According to GGA-PBEsol, AlInN$_{2}$ (Cm) has a V/N of 12.8 Å3/atom.
According to r²SCAN, MoNb$_{2}$N$_{3}$ (P-6m2) has an average DOS within approximately ±0.2 eV of the Fermi level of 0.372 states/eV per atom, a polarization-averaged intraband plasma energy of 4.027 eV, an in-plane Drude plasma frequency of 4.349 eV, an unscreened plasma frequency along c of 3.290 eV, a ⟨ρλ⟩ (orientational average) of 12.36 10⁻¹⁶ Ω m² and a ρ$_{0λ}$ within the basal plane of 10.96 10⁻¹⁶ Ω m².
At the GGA-PBEsol level, Ir3Cu (P-6m2) shows a θ$_{D}$ from elastic constants of 368.2 K.
At the PBE+SOC level, NaCl-type lithium iodide (under uniaxial strain of +2% in the [001] direction) shows a V/N of 27.6 Å3/atom. As measured, unstrained LiI (Fm-3m) has a volume of 27.00 Å³/atom (diffraction).
At the PET-MAD-S 1.6 (machine-learned potential) level, GeSiC$_{2}$ (P-4m2) shows a V/N of 11.1 Å3/atom.
According to GGA-PBEsol, rock-salt ScS (Fm-3m) has a V/N of 17.1 Å3/atom. When it is measured, the volume is 17.23 Å³/atom (diffraction).
According to GGA-PBE, SrTl (Pm-3m) has an incompressibility of 24 GPa.
According to r²SCAN, Ti$_{2}$CN (R3m) (fixed Hf$_{2}$CN cell) has an average DOS within approximately ±0.2 eV of the Fermi level of 0.497 states/eV per atom, an average electron speed at the Fermi level of 3.476 10⁵ m/s, a polarization-averaged intraband plasma energy of 3.655 eV, an in-plane Drude plasma frequency of 3.618 eV, an unscreened plasma frequency along c of 3.728 eV and a ⟨ρλ⟩ (orientational average) of 14.65 10⁻¹⁶ Ω m².
According to GGA-PBEsol, tungsten monoboride (P-6m2) has a calculated energy band gap of 0.00 eV. When WB (β, orthorhombic Bf CrB-type, Cmcm) is measured, the band gap is 0 eV (metallic, no gap).
According to GGA-PBEsol, anatase titanium(IV) oxide (I4$_{1}$/amd) (pressure: 4.5 GPa) has a change in cell volume of -2.417 %.
At the GGA-PBEsol level, La$_{4}$BiSb$_{3}$ (Pm-3m) shows a mass density of 6.911 g/cc, an avg. NN distance r$_{NN}$ of 3.238 Å, a lattice parameter a of 6.475 Å, an average distance from Sb to its 6 nearest neighbors of 3.238 Å and an average distance from Bi to its 6 nearest neighbors of 3.238 Å.
According to RPBE, gamma-TiAl (P4/mmm) (-1% uniaxial strain along [110]) has an average DOS within approximately ±0.2 eV of the Fermi level of 0.912 states/eV per atom, an average electron speed at the Fermi level of 3.681 10⁵ m/s, a polarization-averaged intraband plasma energy of 4.773 eV, a ⟨ρλ⟩ (orientational average) of 9.035 10⁻¹⁶ Ω m², an E$_{strain}$ of 0.656 meV atom⁻¹ and an applied uniaxial stress (σ > 0 for tension) of -1.108 GPa.
At the GGA-PBEsol level, rhombohedral Al4C3 (R-3m) shows a calculated minimum direct energy gap of 1.903 eV.
At the GGA-PBEsol level, B1 rubidium chloride shows a lattice parameter a of 6.542 Å, a mass density of 2.869 g/cc, an avg. NN distance r$_{NN}$ of 3.271 Å, a min. Rb–1NN distance of 3.271 Å and a d$_{max}$ from Rb to its first coordination shell of 3.271 Å. Measurements on RbCl (Fm-3m) find a = 6.581 Å (NaCl structure, 300 K) and a density of 2.82 g/cm³ (298 K).
At the GGA-PBEsol level, Al$_{3}$PSb$_{2}$ (I-4m2) (strained +2.25% in shear between [001] and [100]) shows a min. optical phonon freq. at Γ (imag. as negative) of 57.99 1/cm, an orientation-averaged phonon thermal conductivity at room temperature of 21.07 W m⁻¹ K⁻¹, a basal-plane (⊥ c) lattice thermal conductivity at room temperature of 24.02 W m⁻¹ K⁻¹ and an average κ$_{L}$ at room temperature (isotopically pure) of 21.36 W m⁻¹ K⁻¹.
According to GGA-PBEsol, LaZn (Pm-3m) (pressure: 6 GPa) has a C$_{44}$ of 50.47 GPa, an isotropic Poisson ratio (VRH) of 0.332, a polycrystalline longitudinal sound velocity of 3.920 km/s, a S-wave velocity of the polycrystalline material of 1.965 km/s and a θ$_{D}$ from elastic constants of 231.3 K.
According to PET-OMAD-S (machine-learned potential), CdBeSSe (R3m) has an incompressibility of 64 GPa.
At the GGA-PBEsol level, W$_{2}$MoN$_{3}$ (P-6m2) shows a min. optical phonon freq. at Γ (imag. as negative) of 85.01 1/cm.
At the r²SCAN level, GaAlN2 (P4/mmm) (-3% uniaxial strain along [001]) shows a calculated minimum direct energy gap of 2.723 eV.
According to PBEsol on HSE06 bands with spin–orbit coupling, rutile germanium(IV) oxide (P4$_{2}$/mnm) has a 300 K electron mobility averaged over x, y and z of 389.1 cm²/(V s), a 300 K electron mobility parallel to the basal plane of 340.8 cm²/(V s), an electron mobility parallel to c at room temperature of 485.9 cm²/(V s), an electron mobility (strain-plane average, 300 K) of 340.8 cm²/(V s) and an out-of-plane component of the electron mobility μ$_{n}$ under in-plane strain (300 K) of 485.9 cm²/(V s).
According to PET-OMAD-S (machine-learned potential), InAlP$_{2}$ (P-4m2) has a V/N of 22.8 Å3/atom.
At the BLYP level, Ti$_{2}$AlN (P6$_{3}$/mmc) shows a ΔE$_{f}$ of -1.26 eV atom⁻¹.
According to optB88-vdW, RuIr (P-3m1) has a V/N of 14.3 Å3/atom.
At the RPBE level, α-elemental magnesium shows a ρ$_{0λ}$ within the basal plane of 10.28 10⁻¹⁶ Ω m² and a ρλ along the c-axis of 9.170 10⁻¹⁶ Ω m².
According to GGA-PBEsol, beta-strontium carbodiimide (R-3m) ((0001) plane strained biaxially by +0.8%) has a relative change in the (0001) interplanar spacing of -0.528 %.
At the WC level, MoB (P-6m2) shows an average DOS within approximately ±0.2 eV of the Fermi level of 0.909 states/eV per atom and an average electron speed at the Fermi level of 4.234 10⁵ m/s.
According to PBE0, Ge$_{5}$Si (P3m1) ((11-20) plane strained biaxially by +0.75%) has a calculated minimum direct energy gap of 1.653 eV.
According to WC, CdI2-type palladium ditelluride (under uniaxial strain of -4.5% in the [11-20] direction) has an average DOS within approximately ±0.2 eV of the Fermi level of 0.500 states/eV per atom, an average electron speed at the Fermi level of 6.966 10⁵ m/s, an E$_{strain}$ of 10.14 meV atom⁻¹ and an applied uniaxial stress (σ > 0 for tension) of -2.752 GPa.
According to GGA-PBE, gallium mononitride (pressure: 9 GPa) has a calculated minimum direct energy gap of 2.234 eV. When GaN (P63mc) at ambient pressure is measured, the band gap is 3.5 eV (bulk).
According to PET-OMAD-S (machine-learned potential), Zr$_{3}$TaC$_{4}$ (Pm-3m) has a Voigt–Reuss–Hill shear modulus of 159.4 GPa, a Young's modulus (Voigt–Reuss–Hill average) of 390.2 GPa, a highest Gamma-point phonon wavenumber of the calculated cell of 578.7 1/cm, a ΔH$_{mix}$ relative to ZrC (Fm-3m) and TaC (Fm-3m) of -37.04 meV atom⁻¹, an isotropic Poisson ratio (VRH) of 0.224 and a polycrystalline longitudinal sound velocity of 7.230 km/s.
According to r²SCAN, ScAuGa (P6$_{3}$mc) has a mass density of 9.422 g/cc, an avg. NN distance r$_{NN}$ of 2.681 Å, a lattice parameter a of 4.393 Å, a c of 6.573 Å and an avg. NN distance at the Ga site (10 neighbors) of 2.876 Å.
According to PBE+D4, RbNaBr$_{2}$ (P4/mmm) has a calculated energy band gap of 3.61 eV.